Pd₂Co₅Fe₇ (space group P4/mmm, tetragonal), Fe-site Zn (site 3 of 4), 7.14% Zn doping
functional: GGA-PBEsol
lattice parameter along the a axis: 2.747 angstrom
lattice constant c: 21.67 angstrom
mean distance between the dopant and its 13 nearest neighbours: 2.643 angstrom
atomic volume change ΔΩ/Ω0: 0.282 %

HfTa2MoC3 (space group R3m), Ti substituting for Ta (site 1 of 2), 1 in 8
functional: r²SCAN
lattice parameter along the a axis: 3.114 angstrom
lattice constant c: 30.79 angstrom
mean distance between the dopant and its 3 nearest neighbours: 2.138 angstrom
atomic volume change ΔΩ/Ω0: -0.393 %

Zr₂ScMg (space group Pmm2, orthorhombic)
functional: r²SCAN
lattice parameter along the a axis: 3.244 angstrom
length of lattice vector b: 4.410 angstrom
lattice constant c: 6.543 angstrom

WN₂ (space group Fd3̄m, cubic), N-site As, 1 in every 16 substituted
functional: r²SCAN
lattice parameter along the a axis: 8.637 angstrom
mean distance between the dopant and its 2 nearest neighbours: 2.306 angstrom
atomic volume change ΔΩ/Ω0: 4.623 %

CdI2-type SiS₂ (space group P3̄m1, trigonal), Si-site Pb, 1 in every 9 substituted
functional: r2SCAN+rVV10
lattice parameter along the a axis: 3.343 angstrom
lattice constant c: 5.944 angstrom
mean distance between the dopant and its 6 nearest neighbours: 2.563 angstrom
atomic volume change ΔΩ/Ω0: 4.737 %

BiRhBaO₆ (space group P312, trigonal)
functional: GGA-PBEsol
lattice parameter along the a axis: 5.424 angstrom
lattice constant c: 5.669 angstrom
volumetric mass density: 6.269 g/cm^3
average nearest-neighbour interatomic distance: 2.045 angstrom
min. internuclear distance: 1.942 angstrom

ZrCuSi2 (space group P4/nmm), Li substituting for Cu, 1 in 8
functional: GGA-PBEsol
lattice parameter along the a axis: 3.674 angstrom
lattice constant c: 8.993 angstrom
mean distance between the dopant and its 8 nearest neighbours: 2.504 angstrom
atomic volume change ΔΩ/Ω0: 0.126 %

InZn₃La (space group C2/m, monoclinic)
functional: GGA-PBEsol
lattice parameter along the a axis: 6.170 angstrom
length of lattice vector b: 10.74 angstrom
lattice constant c: 6.153 angstrom

Sn₃Mg (space group I4/mmm, tetragonal), Sn-site Ga (site 2 of 2), 1 in every 24 substituted
functional: GGA-PBEsol
lattice parameter along the a axis: 4.536 angstrom
lattice constant c: 9.630 angstrom
mean distance between the dopant and its 12 nearest neighbours: 3.219 angstrom
atomic volume change ΔΩ/Ω0: -0.976 %

VCa₆O₈ (space group Fm3̄m, cubic)
functional: GGA-PBEsol
lattice parameter along the a axis: 9.333 angstrom
volumetric mass density: 3.427 g/cm^3
average nearest-neighbour interatomic distance: 2.168 angstrom
⟨dNN⟩ for O: 2.068 angstrom

purple plague (Al₂Au) (space group Fm3̄m, cubic), Au-site Mo, 12.5% Mo doping
functional: r²SCAN
lattice parameter along the a axis: 6.024 angstrom
mean distance between the dopant and its 8 nearest neighbours: 2.575 angstrom
atomic volume change ΔΩ/Ω0: 0.962 %

ZnCoY₂ (space group Fm3̄m, cubic), Co-site Cu, 1 in every 8 substituted
functional: r²SCAN
lattice parameter along the a axis: 6.895 angstrom
mean distance between the dopant and its 8 nearest neighbours: 3.031 angstrom
atomic volume change ΔΩ/Ω0: 0.851 %

1T-VSe₂, vanadium-site Pb, 25% Pb doping
functional: rVV10
lattice parameter along the a axis: 3.749 angstrom
lattice constant c: 5.754 angstrom
mean distance between the dopant and its 6 nearest neighbours: 2.848 angstrom
atomic volume change ΔΩ/Ω0: 12.33 %

IrPd3Ge2Si2 (space group Pm), Sn substituting for Ge (site 1 of 2), 1 in 8
functional: r²SCAN
lattice parameter along the a axis: 5.633 angstrom
length of lattice vector b: 3.535 angstrom
lattice constant c: 6.233 angstrom
mean distance between the dopant and its 8 nearest neighbours: 2.708 angstrom
atomic volume change ΔΩ/Ω0: 1.486 %

Ag₄TeO₄S (space group P2₁3, cubic)
functional: r²SCAN
lattice parameter along the a axis: 8.741 angstrom
measured: a = 8.626 Å (powder X-ray diffraction)

ZnRuMnV (space group F4̄3m, cubic)
functional: GGA-PBEsol
remark: doubtful
lattice parameter along the a axis: 5.870 angstrom

BaAuGe (space group P213), Sb substituting for Ge, 1 in 8
functional: r²SCAN
lattice parameter along the a axis: 6.988 angstrom
mean distance between the dopant and its 3 nearest neighbours: 2.741 angstrom
atomic volume change ΔΩ/Ω0: 2.093 %

In8Te2Se3S3 (space group Pm), Ga substituting for In (site 3 of 8), 1 in 16
functional: r2SCAN+D3(BJ)
lattice parameter along the a axis: 6.945 angstrom
length of lattice vector b: 4.028 angstrom
lattice constant c: 17.14 angstrom
mean distance between the dopant and its 4 nearest neighbours: 2.530 angstrom
atomic volume change ΔΩ/Ω0: -0.995 %

Ti₃Se (space group P1, triclinic), Se-site Te, 1 in every 8 substituted
functional: r²SCAN
lattice parameter along the a axis: 5.060 angstrom
length of lattice vector b: 7.649 angstrom
lattice constant c: 7.643 angstrom
mean distance between the dopant and its 9 nearest neighbours: 2.739 angstrom
atomic volume change ΔΩ/Ω0: 1.685 %

tetragonal WBaO₄
functional: r²SCAN
lattice parameter along the a axis: 5.653 angstrom
lattice constant c: 12.66 angstrom
measured: a = 5.614, c = 12.715 Å (tetragonal)

wolframite-type MoMgO₄, Mo-site Se, 1 in every 4 substituted
functional: HSE
lattice parameter along the a axis: 4.663 angstrom
length of lattice vector b: 5.617 angstrom
lattice constant c: 4.849 angstrom
mean distance between the dopant and its 4 nearest neighbours: 1.748 angstrom
atomic volume change ΔΩ/Ω0: -2.478 %

CsRbPdS2 (space group Imm2)
functional: HSE
lattice parameter along the a axis: 3.679 angstrom
length of lattice vector b: 7.504 angstrom
lattice constant c: 10.19 angstrom
volumetric mass density: 4.591 g/cm^3
average nearest-neighbour interatomic distance: 2.822 angstrom
min. internuclear distance: 2.387 angstrom

In₇As₂Sb₅ (space group P1, triclinic), As-site Se (site 2 of 2), 1 in every 4 substituted
functional: r²SCAN
lattice parameter along the a axis: 4.588 angstrom
length of lattice vector b: 10.18 angstrom
lattice constant c: 11.18 angstrom
mean distance between the dopant and its 4 nearest neighbours: 2.792 angstrom
atomic volume change ΔΩ/Ω0: 1.208 %

KO₂Cl (space group Cmcm, orthorhombic)
functional: HSE
lattice parameter along the a axis: 6.167 angstrom
length of lattice vector b: 6.522 angstrom
lattice constant c: 7.481 angstrom
measured: a = 6.145, b = 6.38, c = 7.375 Å (293 K, diffraction, on the paper's own axes)

Ga₃Sr₃Si₂SbO₁₄ (space group P321, trigonal), Ga-site Cd, 1 in every 6 substituted
functional: HSE
lattice parameter along the a axis: 8.314 angstrom
lattice constant c: 5.155 angstrom
mean distance between the dopant and its 4 nearest neighbours: 2.116 angstrom
atomic volume change ΔΩ/Ω0: 1.903 %

NaAgIn2Te4 (space group I-42m), Sn substituting for In, 1 in 10
functional: r²SCAN
lattice parameter along the a axis: 6.463 angstrom
lattice constant c: 13.89 angstrom
atomic volume change ΔΩ/Ω0: 0.779 %

InRh₃ (space group I4/mmm, tetragonal)
functional: r²SCAN
lattice parameter along the a axis: 3.959 angstrom
lattice constant c: 7.690 angstrom

Al3As2Sb (space group P63mc)
functional: r²SCAN
lattice parameter along the a axis: 4.120 angstrom
lattice constant c: 20.40 angstrom

AlGa₂InAs₄ (space group Pm, monoclinic)
functional: r²SCAN
lattice parameter along the a axis: 7.076 angstrom
length of lattice vector b: 4.088 angstrom
lattice constant c: 7.085 angstrom

Li₄TeO₅ (space group P1̄, triclinic)
functional: HSE
lattice parameter along the a axis: 5.105 angstrom
length of lattice vector b: 5.185 angstrom
lattice constant c: 7.727 angstrom
measured: a = 5.098, b = 5.175, c = 7.749 Å (on the paper's own axes)

orthorhombic WP₂, P-site Sn (4-fold site), 1 in every 24 substituted
functional: r²SCAN
lattice parameter along the a axis: 3.190 angstrom
length of lattice vector b: 11.26 angstrom
lattice constant c: 5.028 angstrom
mean nearest-neighbor distance dNN of the dopant site: 2.407 angstrom
atomic volume change ΔΩ/Ω0: 1.788 %

PbTl₂CuN₆O₁₂ (space group Fmmm, orthorhombic)
functional: GGA-PBEsol
lattice parameter along the a axis: 10.64 angstrom
length of lattice vector b: 10.64 angstrom
lattice constant c: 10.64 angstrom